First-principles data

When the (100) surface plane of ordered ZnSn0.5Si0.5As2 (space group I-4) is calculated with r2SCAN meta-GGA (remark: on (100), C next to Sn and Zn, O to Sn), the barrier to splitting gaseous CO2 in r2SCAN is 0.823 eV.

We ran HSE06 with spin-orbit coupling on CdSn2As2 (space group I41/amd) and found that its narrowing of HSE06's band gap by spin-orbit coupling is 0.00 eV.

When Mn3WS6 (space group R3) is calculated with r2SCAN meta-GGA, the volume is 18.8 Å³/atom.

We ran r2SCAN meta-GGA on SrV3O6 (space group Immm) (remark: the magnetic order is undecided) and found that its net magnetic moment is 0.20 μB/atom.

When Ca5MnO6 (space group C2/m) is calculated with HSE06 hybrid DFT, the theoretical band gap is 4.42 eV.

When Ag8Cu8Hg7MnGe8S32 (space group I-4) is calculated with r2SCAN meta-GGA, the formation energy is -0.36 eV/atom.

When CaRh2Si (space group Pnma) is calculated with r2SCAN meta-GGA, the formation energy is -0.75 eV/atom.

We ran r2SCAN+rVV10 on the (20-1) surface plane of PtGa15Ge4Sb8Te4 (space group Cm) (remark: perhaps lowered by a distortion) and found that its surface energy is 0.74 J/m2.

When K2Cu2Te5 (space group Cmcm) is calculated with r2SCAN+rVV10, the formation energy is -0.51 eV/atom.

When Pd5AlP (space group P4/mmm) is calculated with r2SCAN meta-GGA, the volume is 14.7 Å³/atom.

We ran r2SCAN meta-GGA on CdZn3Se4 (space group P-43m) and found that its electronic permittivity by r2SCAN is 6.46.

We ran r2SCAN+U on a neutral V vacancy in CaV4O10 (space group P-1) (V-rich) and found that its formation energy is 6.45 eV.

Measurements on Ba3SiS5 (Pnma) find a volume of 27.44 Å³/atom (diffraction). When Ba3SiS5 (space group Pnma) is calculated with r2SCAN meta-GGA, the volume is 27.4 Å³/atom.

We ran HSE06 hybrid DFT on Cu2MgSiSeS3 (space group Cm) and found that its formation energy is -0.81 eV/atom.

When the (001) surface plane of zabuyelite (lithium carbonate) is calculated with r2SCAN meta-GGA, the surface energy is 0.26 J/m2.

We ran r2SCAN meta-GGA on Sc3Pt2In3 (space group P-62m) and found that its volume is 20.2 Å³/atom.

We ran RPBE on the (111) surface plane of Tb4AgGa12 (space group Im-3m) and found that its adsorption energy of N by RPBE is -0.61 eV.

We ran r2SCAN meta-GGA on Fe3GaSi2 (space group P4/mmm) and found that its volume is 10.6 Å³/atom.

We ran r2SCAN meta-GGA on Pt8Cu (space group I4/mmm) and found that its net magnetic moment is 0.00 μB/atom.

When Mn3GeC (I4/mcm) is measured, the volume is 11.68 Å³/atom (diffraction). When Mn3GeC (space group Pm-3m) is calculated with r2SCAN meta-GGA, the volume is 12.8 Å³/atom.

We ran r2SCAN meta-GGA on the (10-10) surface of SrIn2As2 (space group P63/mmc) and found that its adsorption energy of whole H2 in r2SCAN is -0.07 eV.

When PbBr2 (Pnma) is measured, the optical gap is 3.97 eV (8 K, polarized reflectance) and the band gap is 4.1 eV (8 K, two-photon excitation spectroscopy). When PbBr2 (lead dibromide) (space group P-3m1) is calculated with HSE06 hybrid DFT, the theoretical least direct gap is 3.37 eV and the theoretical band gap with spin-orbit coupling is 2.71 eV.

When GeSiTe3 (space group P21/c) is calculated with r2SCAN meta-GGA, the density is 4.41 g/cm³, the energy above competing phases is 60 meV/atom and the cohesive energy is 3.10 eV/atom.

When Sr2CoO4 (space group I4/mmm) is calculated with r2SCAN meta-GGA, the density is 5.54 g/cm³, the energy above competing phases is 18 meV/atom, the cohesive energy is 5.11 eV/atom and the states at Fermi level is 0.27 per eV per atom.

When BaIn2Te4 (space group Cccm) is calculated with r2SCAN+rVV10, the formation energy is -0.96 eV/atom.

When Sc2Ti2O7 (space group C2/m) is calculated with GW (G0W0 from r2SCAN), the theoretical band gap is 6.05 eV.

When Cu2CoO4 (space group Fd-3m) is calculated with r2SCAN+U, the formation energy is -0.92 eV/atom.

When Li3Mn3Ti2O10 (space group P-1) is calculated with r2SCAN+U, the volume is 10.3 Å³/atom.

We ran r2SCAN meta-GGA on Ho2Ru3Ga9 (space group Cmcm) and found that its density is 9.09 g/cm³, its energy above competing phases is -8 meV/atom and its states at Fermi level is 0.43 per eV per atom.

We ran a hydrogen-like model (on r2SCAN's band mass) on Na on Sr's site in Sr2BeN2 (space group I4/mmm) (remark: a hydrogen-like estimate) and found that its defect's acceptor level, above the valence-band top is 0.06 eV and its defect's deepest level, from the nearer band edge is 0.06 eV.

We ran r2SCAN meta-GGA on Ba3IrN3 (space group P63/m) and found that its formation energy is -0.62 eV/atom.

We ran r2SCAN meta-GGA on the (001) surface plane of Sc2GeS (space group I41/amd) and found that its work function is 4.15 eV.